In experiments on VAgCs2S4 (Fddd), the volume is 30.87 Å³/atom (diffraction). According to r2SCAN meta-GGA, VAgCs₂S₄ [Fddd, orthorhombic] has a volume of 31.6 Å³/atom.